DFT results

When In4Al2SbAs5 in P3m1 is calculated with r2SCAN, the Voigt–Reuss–Hill shear modulus is 29.66 GPa, the E_VRH is 76.14 GPa, the C11 is 99.69 GPa, the C12 is 42.20 GPa, the C13 is 30.39 GPa and the C33 is 122.2 GPa.
When B2 FeSi (under uniaxial strain of -0.5% in the [001] direction) is calculated with PET-OMAD-S (machine-learned potential), the E_strain is 0.206 meV atom⁻¹ and the uniaxial normal stress (compression negative) is -1.356 GPa.
When ordered Zr2AgZn0.75Hg0.25 in Immm is calculated with MACE-MPA-0 (machine-learned potential), the lowest Γ-point phonon frequency excluding acoustic modes (imaginary reported as negative) is 42.61 cm^-1.
When Ba5AuZn4 in P4/mmm is calculated with r2SCAN, the V/N is 33.4 Å³/atom.
We ran HSE06 on Pb2ZnWO6 in I4/m (P = 12 GPa) and found that its unit-cell parameter a is 5.481 Å, its lattice constant c is 7.974 Å, its ρ_calc is 10.53 g/cm^3, its average distance from each atom to its closest neighbor is 2.044 Å, its distance from tungsten to the closest atom in its first coordination shell is 1.897 Å and its first-shell W bond distance (max.) is 1.908 Å.
When Ti3Pt2NiSi3 in P3m1 (under uniaxial strain of -2% in the [11-20] direction) is calculated with PBEsol, the E_strain is 4.178 meV atom⁻¹ and the uniaxial normal stress (compression negative) is -4.061 GPa.
When HfSnO4 in P-4m2 (P = 3 GPa) is calculated with PET-MAD-S 1.6 (machine-learned potential), the V/N is 11.1 Å³/atom.
When Ru4NiPt3Al8 in I4/mmm is calculated with PBEsol, the near-Fermi-level density of states (DOS, window half-width ≈ 0.4 eV) is 0.217 states/eV per atom.
We ran HSE06 on CsPF4 in C2 and found that its E_f is -2.62 eV per atom.
We ran r2SCAN on ZrCo2Sb in P63/mmc and found that its near-Fermi-level density of states (DOS, window half-width ≈ 0.2 eV) is 0.852 states/eV per atom, its Voigt–Reuss–Hill shear modulus is 83.85 GPa, its E_VRH is 217.1 GPa, its C11 is 308.9 GPa, its C12 is 140.2 GPa and its C13 is 111.4 GPa.
We ran PET-OMAD-S (machine-learned potential) on Sn3Se2Te in P2/m and found that its Voigt–Reuss–Hill shear modulus is 21.94 GPa, its E_VRH is 57.39 GPa, its Poisson's ratio ν_H in the Hill approximation is 0.308, its longitudinal acoustic velocity (polycrystalline average) is 3.528 km s⁻¹, its transverse acoustic velocity v_T in polycrystalline form is 1.858 km s⁻¹ and its Θ_D (elastic) is 203.8 K.
When Zr2Hf2PtSe10 in P3m1 (+0.75% uniaxial strain along [11-20]) is calculated with r2SCAN+rVV10, the V/N is 24.8 Å³/atom.
When Cr3Te4 in R-3 is calculated with SevenNet-0 (machine-learned potential), the V/N is 24.1 Å³/atom.
When Y4AsP2Se in P2/m is calculated with PBEsol (remark: without LO-TO splitting), the highest-frequency Γ mode without LO–TO splitting is 306 cm^-1.
When Cu2Sb-type MnAlGe in P4/nmm (-1% uniaxial strain along [100]) is calculated with r2SCAN (remark: doubtful), the V/N is 14.8 Å³/atom. In experiments on unstrained MnAlGe (P4/nmm), the volume is 15.15 Å³/atom (diffraction).
When Bi2S3O10 in C2/c is calculated with r2SCAN, the E_f is -1.40 eV per atom.
When ScPd8 in I4/mmm is calculated with r2SCAN, the V/N is 15.3 Å³/atom.
We ran r2SCAN on PtIrGeSi in Pm (-0.75% biaxial strain in the (010) plane) and found that its V/N is 15.2 Å³/atom.
When ZrHfGaC in P3m1 is calculated with r2SCAN+rVV10, the E_f is -0.88 eV per atom.
When BaSrAgBi in F-43m (-2% equibiaxial strain in (111)) is calculated with LDA, the E_strain is 5.613 meV atom⁻¹ and the avg. in-plane stress (+ = tension) is -1.366 GPa.
When Y2ScZn6Al6 in Fmmm (under uniaxial strain of +1.2% in the [001] direction) is calculated with HSE06, the calculated E_g is 0.00 eV.
When L12 PtCu3 ((110) plane strained biaxially by +2%, remaining dimensions unchanged) is calculated with EAM (force field), the E_strain is 9.740 meV atom⁻¹ and the avg. in-plane stress (+ = tension) is 6.122 GPa.
When In4NAsSb2 in P3m1 is calculated with PET-OMat-S (machine-learned potential), the V/N is 29.4 Å³/atom.
When Au2Ga in Fm-3m is calculated with SCAN, the calculated E_g is 0.00 eV.